Simulation summary

* wurtzite InSb: PBEsol average volume per atom 34.7 Å3/atom; vs expt.: InSb (F-43m): volume = 33.98 Å³/atom (diffraction)
* tetragonal TaOF2 (space group P4/mmm): LDA average volume per atom 15.4 Å3/atom
* rhombohedral MgLa2MnO6 (magnesium lanthanum manganese oxide) (space group R-3): MACE-MPA-0+D3(BJ) (machine-learned potential) average volume per atom 11.9 Å3/atom
* chalcopyrite AgAlSe2 (space group I-42d), +1% uniaxial strain parallel to [001]: r2SCAN average volume per atom 24.6 Å3/atom; vs expt.: unstrained AgAlSe2 (I-42d): volume = 23.83 Å³/atom (diffraction)
* NbTe4 (space group P4/mcc): TM average volume per atom 28.6 Å3/atom; vs expt.: volume = 27.67 Å³/atom (diffraction)
* cubic double perovskite Sr2AlNbO6, +1.2% uniaxial strain parallel to [111]: PBEsol average volume per atom 11.8 Å3/atom
* monteponite (CdO), +0.75% uniaxial strain parallel to [001]: r2SCAN average volume per atom 13.2 Å3/atom; vs expt.: unstrained CdO (Fm-3m): volume = 12.94 Å³/atom (diffraction)
* tetragonal NbMoAl6 intermetallic (space group P4/mmm), -3% uniaxial strain parallel to [001]: mBEEF average volume per atom 14.9 Å3/atom